First-principles data

Na2NbO6Ta [R3, No. 146], Hf-for-Ta substitution, on 1 of 4 sublattice sites; DFT-PBEsol; lattice constant a: 5.361 Å; lattice constant c: 15.62 Å; mean distance from the doped site to its 6 nearest neighbours: 2.067 Å; change in volume per atom: 0.847 %
S4SnTi [Imma, No. 74], Zr-for-Sn substitution, on 1 of 6 sublattice sites; DFT-PBE; lattice constant a: 6.991 Å; lattice constant b: 7.453 Å; lattice constant c: 10.31 Å; mean distance from the doped site to its 6 nearest neighbours: 2.567 Å; change in volume per atom: -0.262 %
LiAgGa2S4 [Fmm2]; DFT-PBEsol; lattice constant a: 7.462 Å; lattice constant b: 7.464 Å; lattice constant c: 11.77 Å; density: 3.874 g/cm³; mean distance to the nearest neighbour: 2.345 Å; mean distance from Ag to its 4 nearest neighbours: 2.490 Å
A15 Nb3Pb, Sb-for-Pb substitution, on 1 of 8 sublattice sites; DFT-r2SCAN; lattice constant a: 5.342 Å; mean distance from the doped site to its 12 nearest neighbours: 2.947 Å; change in volume per atom: -0.460 %
Al4C4TiV7 [Pm, No. 6]; DFT-r2SCAN; lattice constant a: 5.021 Å; lattice constant b: 2.901 Å; lattice constant c: 13.21 Å; β of the conventional cell: 90.01 °
CWZr [P3m1, No. 156], Mo-for-Zr substitution, on 1 of 9 sublattice sites; DFT-PBE; lattice constant a: 3.137 Å; lattice constant c: 5.025 Å; mean distance from the doped site to its 3 nearest neighbours: 2.182 Å; change in volume per atom: -1.557 %
HfO5W [Pm, No. 6]; DFT-PBEsol; lattice constant a: 3.875 Å; lattice constant b: 3.795 Å; lattice constant c: 6.558 Å; density: 7.710 g/cm³; mean distance to the nearest neighbour: 1.895 Å; mean distance from W to its 6 nearest neighbours: 1.920 Å
Al5Zn3 [P2/m, No. 10], Mg-for-Zn substitution (next to 9 Al and 3 Zn), x_Mg = 16.7%; DFT-r2SCAN; lattice constant a: 4.892 Å; lattice constant b: 2.804 Å; lattice constant c: 9.241 Å; mean distance from the doped site to its 12 nearest neighbours: 2.843 Å; change in volume per atom: 2.604 %
S7SeSn2Zr2 [Cm, No. 8]; DFT-r2SCAN; lattice constant a: 12.91 Å; lattice constant b: 7.426 Å; lattice constant c: 7.388 Å
As2GaIn [P3m1, No. 156]; DFT-PBEsol; lattice constant a: 4.142 Å; lattice constant c: 6.848 Å; density: 5.456 g/cm³; mean distance to the nearest neighbour: 2.503 Å; shortest distance between two atoms: 2.457 Å
CdZnTe2 [P3m1], Al substituting for Cd (site 3 of 3), 1 in 9; DFT-PBEsol; lattice constant a: 4.446 Å; lattice constant c: 21.80 Å; mean distance from the doped site to its 4 nearest neighbours: 2.655 Å; change in volume per atom: 0.131 %
Co3Ga [P6_3/mmc, No. 194], Ge-for-Ga substitution, on 1 of 6 sublattice sites; DFT-PBEsol; lattice constant a: 5.005 Å; lattice constant c: 4.041 Å; mean distance from the doped site to its 12 nearest neighbours: 2.492 Å; change in volume per atom: -0.174 %
MgCd2Zn3O6 [Cm]; DFT-PBEsol; lattice constant a: 12.35 Å; lattice constant b: 3.331 Å; lattice constant c: 7.973 Å; density: 5.689 g/cm³; mean distance to the nearest neighbour: 2.002 Å; β of the conventional cell: 105.5 °
GeSi7 [R3, No. 146], P-for-Si substitution (site 1 of 3), -1.5% biaxial strain in the (0001) plane (cubic {111}), 1 in 28 substituted; DFT-PBEsol; lattice constant a: 9.270 Å; lattice constant c: 5.791 Å; mean distance from the doped site to its 4 nearest neighbours: 2.342 Å; change in volume per atom: -0.183 %
FeNiS2Sb2 [Pm, No. 6]; DFT-PBE (remark: doubtful); lattice constant a: 4.953 Å; lattice constant b: 3.626 Å; lattice constant c: 5.863 Å
Ba2LaO6Sb [R-3, No. 148], Zn-for-La substitution, on 1 of 4 sublattice sites; DFT-PBEsol; lattice constant a: 6.034 Å; lattice constant c: 14.64 Å; mean distance from the doped site to its 6 nearest neighbours: 2.199 Å; change in volume per atom: -3.174 %
GeSeSn2Te2 [P3m1, No. 156]; DFT-PBEsol; lattice constant a: 4.263 Å; lattice constant c: 10.63 Å
PdPtAsI [R3m]; PBE+D3(BJ); lattice constant a: 3.963 Å; lattice constant c: 18.48 Å; density: 9.976 g/cm³; mean distance to the nearest neighbour: 2.558 Å; mean spacing of the layers: 6.159 Å
AgLi2Sn [F-43m, No. 216]; DFT-r2SCAN; lattice constant a: 6.534 Å; vs measured: a = 6.552 Å (Li2EX series)
S2Sn [Fd-3m, No. 227]; DFT-PBEsol; lattice constant a: 10.36 Å; density: 4.375 g/cm³; mean distance to the nearest neighbour: 2.572 Å; shortest distance between two atoms: 2.572 Å; vs measured: S2Sn (berndtite, P-3m1): density = 4.5 g/cm³ (synthetic)
Sc2PBr3 [P4/mmm]; DFT-PBE; lattice constant a: 5.381 Å; lattice constant c: 5.322 Å
Rh2Si2Y [I4/mmm, No. 139], Co-for-Rh substitution, on 1 of 10 sublattice sites; DFT-r2SCAN; lattice constant a: 4.026 Å; lattice constant c: 9.927 Å; mean distance from the doped site to its 4 nearest neighbours: 2.316 Å; change in volume per atom: -1.036 %
tetragonal S2Si; DFT-PBE; lattice constant a: 5.647 Å; lattice constant c: 8.728 Å; density: 2.200 g/cm³; mean distance to the nearest neighbour: 2.158 Å; mean distance from S to its 2 nearest neighbours: 2.158 Å; vs measured: a = 5.42, c = 8.718 Å (diffraction); S2Si (orthorhombic, Ibam): density = 2.04 g/cm³
MoSe3TeW [P3m1, No. 156], Bi-for-Mo substitution, on 1 of 4 sublattice sites; PBE+D3(BJ); lattice constant a: 3.448 Å; lattice constant c: 12.75 Å; mean distance from the doped site to its 6 nearest neighbours: 2.766 Å; change in volume per atom: 5.018 %
NbNBr [P3m1]; PBE+D3(BJ); lattice constant a: 3.278 Å; lattice constant c: 22.09 Å; density: 6.037 g/cm³; mean distance to the nearest neighbour: 2.252 Å; mean distance from Nb to its 3 nearest neighbours: 2.196 Å
AuK2Sb [Cmcm, No. 63]; DFT-PBE; lattice constant a: 10.64 Å; lattice constant b: 7.882 Å; lattice constant c: 6.710 Å; density: 4.686 g/cm³; mean distance to the nearest neighbour: 3.133 Å; mean distance from Au to its 2 nearest neighbours: 2.683 Å; vs measured: a = 10.459 Å (powder diffraction, on the paper's own axes)
Mo2SeTe3 [P3m1], under -2.25% of biaxial strain in the (0001) plane; rev-vdW-DF2; lattice constant a: 3.362 Å; lattice constant c: 14.04 Å
Al3As3GaP [R3m, No. 160]; DFT-PBE; lattice constant a: 4.016 Å; lattice constant c: 39.31 Å
AlGaInP3 [P3m1, No. 156]; DFT-PBEsol; lattice constant a: 3.957 Å; lattice constant c: 9.696 Å
As2Ga3Sb [P3m1, No. 156], S-for-As substitution (site 1 of 2), on 1 of 8 sublattice sites; DFT-r2SCAN; lattice constant a: 4.147 Å; lattice constant c: 10.05 Å; mean distance from the doped site to its 4 nearest neighbours: 2.519 Å; change in volume per atom: 0.603 %
Mg3ZnO4 [P4/mmm], under +1.6% of biaxial strain in the (001) plane; DFT-PBE; lattice constant a: 4.341 Å; lattice constant c: 4.225 Å
N8Si5Zr [I-4, No. 82]; DFT-r2SCAN; lattice constant a: 6.678 Å; lattice constant c: 6.596 Å